Formula; Symmetry; Case; experiment; Theory; Remark; Average volume per atom [A^3/atom]
WMo3S4Se4; P3m1; +2% (0001) biaxial strain; -; r2SCAN+D3(BJ); -; 19.8
theta-Ga2Cu; -; -; volume = 15.59 Å³/atom (diffraction); PBEsol; -; 16.1
Ge2Y2Te5; P-3m1; -1% axial strain in the [1-100] direction; -; LDA; -; 29.1
BaGa2As2; P2_1/c; -; volume = 25.62 Å³/atom (200 K, diffraction); PBE; -; 26.9
Cs7CrAs4; Pmn2_1; -; -; PBE; -; 52.9
W2O3S3; Cmm2; +0.5% axial strain in the [010] direction; -; PBE+D3(BJ); -; 22.3
Pr3CdC; Pm-3m; -; -; PBE; -; 25.7
In3P2As; Cc; -1% axial strain in the [001] direction; -; PET-OMat-S+D3(BJ) (machine-learned potential); -; 26.4
IrCo2; P3m1; -0.5% axial strain in the [1-100] direction; -; MACE-MPA-0 (machine-learned potential); -; 12.4
boron nitride; P-6m2; -; BN (F-43m): volume = 5.91 Å³/atom (diffraction); LDA; -; 8.7
NbS2; P-3m1; +3% biaxial strain in the (0001) plane; -; GFN1-xTB (tight binding); -; 16.0
ZnSn3O4; I4mm; -1% axial strain in the [001] direction; -; r2SCAN+D3(BJ); -; 16.6
forsterite (magnesium orthosilicate); -; under 4.5 GPa pressure; Mg2SiO4 (Pnma) at ambient pressure: volume = 10.37 Å³/atom (295 K, diffraction); PET-OMat-S (machine-learned potential); -; 10.3
NiO2; Fd-3m; -; -; PBE; -; 10.6
ordered Ge0.25Si0.75O2; C2/m; -; -; PBEsol; -; 8.2
TaW6; C2/m; -3.6% (001) biaxial strain; -; GFN1-xTB (tight binding); -; 16.0
CsTlNb2O7; P4/mmm; under 4 GPa pressure; -; PBEsol; -; 14.7
BiSb3SeTe5; Cm; -; -; PBE+D3; -; 32.5
Mn5Si3; P63/mcm; -3% biaxial strain in the (0001) plane; unstrained Mn5Si3 (P63/mcm): volume = 12.44 Å³/atom (diffraction); PET-OMat-S (machine-learned potential); -; 11.1
ZrTiSe4; P-4m2; -; ZrTiSe4 (P2/m): volume = 23.13 Å³/atom (diffraction); PBEsol; -; 21.9
NaAu5; P6/mmm; -; -; PBEsol; -; 20.0
NbMoTe4; P-6m2; -; -; rVV10; -; 27.2
TiNb2MoN4; P3m1; -0.5% (11-20) biaxial strain; -; PET-MAD-S 1.6 (machine-learned potential); -; 10.3
ScMg2Se3F; P-6m2; +1.5% biaxial strain in the (0001) plane; -; WC; -; 18.7
PrNi2Sb2; I4/mmm; -; -; PBE; not the ground state; 20.6
HfTa3Si4; Pmmm; under 10 GPa pressure; -; PET-OMAD-S (machine-learned potential); -; 15.0
GeBi2Sb2S7; P3m1; -; -; rev-vdW-DF2; -; 24.3
Cd5S3SeTe; Imm2; under 4 GPa pressure; -; PET-MAD-S 1.6 (machine-learned potential); -; 26.0
LiScF4; R-3m; -; -; SevenNet-0 (machine-learned potential); -; 11.5
cesium lead fluoride; Amm2; -; CsPbF3 (Pm-3m): volume = 22.12 Å³/atom (diffraction); PBE; -; 23.2
MgAg3; P6_3/mmc; -; MgAg3 (Pm-3m): volume = 17.34 Å³/atom (diffraction); PBEsol; -; 16.9
Rb4CuAsBr3; P-6m2; -; -; PBE; -; 43.7